DFT results

compound, space group, method, mean atomic volume [Å³ per atom], measured
LiVPO3F4, P1, r2SCAN+U, 13.7, -
ZrCdIn₂, I4/mmm, r²SCAN, 21.9, -
YCuAl, P-62m, r²SCAN, 19.0, -
Os₇Si₃B₅, P6̄2m, r²SCAN, 11.2, -
cadmium disulfate (CdS₂O₇), P2₁/c, r2SCANh, 16.6, -
Mg₂MnBN₃, P4/mmm, r²SCAN, 10.7, -
CrOF, Pnma, r2SCAN+U, 11.1, -
quadruple perovskite YCu₃Fe₄O₁₂, Im3̄, r²SCAN, 9.7, "volume 9.76 Å³/atom (300 K, diffraction)"